Q: What does DFT-HSE06 give for LuYO2(O2) in Cm (temperature: 300)?
A: The lattice thermal cond. κ$_{latt}$ ∥ c (T = 300 K, HSE06, Boltzmann eq.) is 11.69 W/m-K.

Q: What does DFT-HSE06 give for MgCdSi2P4 in I-4 (temperature: 300)?
A: The lattice thermal cond. κ$_{latt}$ ∥ c (T = 300 K, HSE06, Boltzmann eq.) is 13.07 W/m-K.

Q: What does DFT-HSE06 give for Ag$_2$CdSiS$_4$ in #7 (temperature: 300)?
A: The lattice thermal cond. κ$_{latt}$ ∥ c (T = 300 K, HSE06, Boltzmann eq.) is 0.75 W/m-K.

Task: estimate the DFT-HSE06 result for spinel MgRh$_2$O$_4$ (temperature: 300).
Answer: lattice thermal cond. κ$_{latt}$ ∥ c (T = 300 K, HSE06, Boltzmann eq.) 70.57 W/m-K

Q: What does DFT-HSE06 give for Mg$_2$HgCdSe$_4$ in #121 (temperature: 300)?
A: The lattice thermal cond. κ$_{latt}$ ∥ c (T = 300 K, HSE06, Boltzmann eq.) is 2.06 W/m-K.

Task: estimate the DFT-HSE06 result for K$_2$S$_3$ in #36 (temperature: 300).
Answer: lattice thermal cond. κ$_{latt}$ ∥ c (T = 300 K, HSE06, Boltzmann eq.) 0.59 W/m-K

Task: estimate the DFT-HSE06 result for Zn$_3$BeTe$_4$ in #121 (temperature: 300).
Answer: lattice thermal cond. κ$_{latt}$ ∥ c (T = 300 K, HSE06, Boltzmann eq.) 13.32 W/m-K

Task: estimate the DFT-HSE06 result for Cu$_2$MgSiSeS$_3$ in #8 (temperature: 300).
Answer: lattice thermal cond. κ$_{latt}$ ∥ c (T = 300 K, HSE06, Boltzmann eq.) 4.63 W/m-K

Q: What does DFT-HSE06 give for ordered InSb$_{0.75}$As$_{0.25}$ in #121 (temperature: 300)?
A: The lattice thermal cond. κ$_{latt}$ ∥ c (T = 300 K, HSE06, Boltzmann eq.) is 12.16 W/m-K.

Task: estimate the DFT-HSE06 result for Na$_2$Se$_2$O$_7$ in #2 (temperature: 300).
Answer: lattice thermal cond. κ$_{latt}$ ∥ c (T = 300 K, HSE06, Boltzmann eq.) 0.88 W/m-K

As measured, GeO2 (P42/mnm) has a thermal conductivity of 52.9 W/(m K) (film, 1100 nm, along c, 300 K, time-domain thermoreflectance).
Q: What does DFT-HSE06 give for rutile GeO$_2$ in #136 (temperature: 300)?
A: The lattice thermal cond. κ$_{latt}$ ∥ c (T = 300 K, HSE06, Boltzmann eq.) is 62.84 W/m-K.

Task: estimate the DFT-HSE06 result for AgCuZnSiTe$_4$ in #82 (temperature: 300).
Answer: lattice thermal cond. κ$_{latt}$ ∥ c (T = 300 K, HSE06, Boltzmann eq.) 2.92 W/m-K